crystal, space group, system, theory, remark, result, observed
orthorhombic ordered Hf0.5Zr0.5O2, Pmmn, uniaxial strain ε = +1% along [100], LDA, -, longest distance from Zr to its first shell of neighbours 2.334 Å; mean transverse strain -0.330 %, -
SnSi2Ge3, Cc, -, B3LYP, -, theoretical band gap 1.37 eV, -
cubic AlMo2Ru, Fm-3m, -, PBEsol, -, "density of states within about 0.2 eV of the Fermi level 1.238 states/eV per atom; mean Fermi velocity 3.421 10⁵ m/s; Drude plasma energy (mean over directions) 5.538 eV; resistivity times mean free path, ρλ (mean over directions) 6.786 10⁻¹⁶ Ω m²", -
tetragonal Ni5Pd6Mn, P4/mmm, -, PET-OMat-S (machine-learned potential), -, lowest optical phonon at the zone centre (negative if imaginary) 46.39 cm⁻¹, -
monoclinic NiCoFe2, Cm, pressurized to 10 GPa, r2SCAN, -, net magnetic moment 2.00 μB/atom, -
tetragonal ZrCo2Si2, I4/mmm, +2.25% shear deformation between [100] and [001], PBEsol, -, mean distance to the nearest neighbour 2.338 Å; shortest distance from Si to its first shell of neighbours 2.211 Å; longest distance from Si to its first shell of neighbours 2.343 Å, -
HfZrN, Cmmm, at 16 GPa, PBEsol, -, density of states at the Fermi level 0.469 states/eV per atom, -
hcp Cu, P63/mmc, +2% biaxial strain in the (0001) plane, PBEsol, doubtful, energy relative to the unstrained cell 8.207 meV/atom, -
orthorhombic ordered LaCl1.5I1.5, Amm2, "+1.5% [100] uniaxial strain, lateral dimensions fixed", optB88-vdW, -, "energy relative to the unstrained cell 1.172 meV/atom; uniaxial stress, positive in tension 0.739 GPa", -
FeCoB, Ima2, -1.5% biaxial strain in the (001) plane, PET-OMat-S (machine-learned potential), -, volume 8.7 Å³/atom, -
delafossite cuprous chromite, -, -, revTPSS, not the ground state, largest spin moment on one atom 2.804 μB, "ordered moment 2.8 μB (for Cr, give or take 0.2, the largest moment of an elliptical helix, at 5 K, by neutron diffraction, on a single crystal)"
orthorhombic GaIn2P3, Imm2, uniaxial strain ε = +0.8% along [010], PBEsol, -, theoretical band gap 0.77 eV, -
trigonal ordered InP0.5Sb0.5, P3m1, "P3m1 ordering, 38% unlike pairs", PET-OMat-S (machine-learned potential), -, transverse speed of sound in a polycrystal 1.979 km/s; elastic Debye temperature 208.7 K, -
monoclinic Ti2Ag5F13, C2/m, "biaxial ε∥ = +1%, (001) plane", PBEsol, doubtful, hole mass (harmonic mean over directions) 4.463 m_e, -
trigonal MoTiCN, P3m1, -, r2SCAN, -, formation energy -0.69 eV/atom, -
tetragonal ZnIn2F4, I4/mmm, -, PBEsol, -, mean electron effective mass 0.40 m_e, -